DD-r²SCANH run on MnSnF6 (Fm-3m) (remark: not the ground state) finished: computed energy band gap = 7.30 eV
v2-sregTM run on Sr3Fe2O5 (Immm), 6 GPa finished: largest local magnetic moment (spin contribution) = 2.893 μ_B [measured: Sr3Fe2O5 (Immm): ordered moment = 2.76 μB (for Fe, at 1.4 K, by neutron diffraction, on a powder)]
PBEsol run on Cu2Al3 (P-3m1), applied [11-20]–[0001] shear of +3.6% finished: lowest zone-center optical phonon frequency (negative if imaginary) = 126.2 1/cm
PBEsol run on Ag4SiGeS6 (Cm) finished: lowest zone-center optical phonon frequency (negative if imaginary) = 21.84 1/cm
HSE06+BSE run on Ta2O5 (Pmmn), ε_biax = -1% in the (001) plane finished: binding energy of the lowest Q = 0 exciton = 0.708 eV, 589 nm refractive index with excitonic contributions included = 2.221 [measured: unstrained Ta2O5 (phase not stated): refractive index = 2.24 (single crystal, at 514.5 nm)]
PBEsol run on W3Mo3SnGe (R3), in the Nb3Mo3SnGe lattice finished: density of electronic states g(E) within roughly 0.2 eV on either side of the Fermi level = 0.522 states/eV per atom
GW (G0W0@PBEsol) run on Hf2ZrS2Se4 (P3m1) finished: computed lowest direct bandgap = 1.931 eV
SevenNet-l3i5 (machine-learned potential) run on Ba2Cd4P2SbAs (I4mm) finished: lowest zone-center optical phonon frequency (negative if imaginary) = 24.72 1/cm
HSE06 run on Ga2GeS (I-42d) finished: mean atomic volume = 22.3 A^3/atom
vdW-DF2 run on Rh3P3I5Br (P31m) finished: mean atomic volume = 28.6 A^3/atom
r²SCAN+D3(BJ) run on Cu4TaNb3O12 (C2) finished: computed energy band gap = 1.37 eV
HSE06 run on Li2AlIrO4 (P2/m), ε_biax = +2% in the (100) plane finished: computed energy band gap = 3.42 eV
EAM (force field) run on Ta4Au (I4/m) (remark: doubtful: it relaxed to a cell whose proportions differ from the given one's by over 8%) finished: G_Hill = 56.49 GPa, aggregate Young's modulus Y (VRH) = 152.2 GPa, single-crystal elastic constant C11 = 241.8 GPa, single-crystal elastic constant C12 = 120.3 GPa, single-crystal elastic constant C13 = 138.9 GPa, single-crystal elastic constant C33 = 212.4 GPa
r2SCAN run on TiRhCu4 (F-43m) finished: computed energy band gap = 0.00 eV
r2SCAN run on Cs2H2S (C2/c) finished: mean atomic volume = 27.3 A^3/atom
MACE-MPA-0 (machine-learned potential) run on LaZnAsN (R3m) (remark: doubtful: it relaxed to a cell whose proportions differ from the given one's by over 8%) finished: B0 = 60 GPa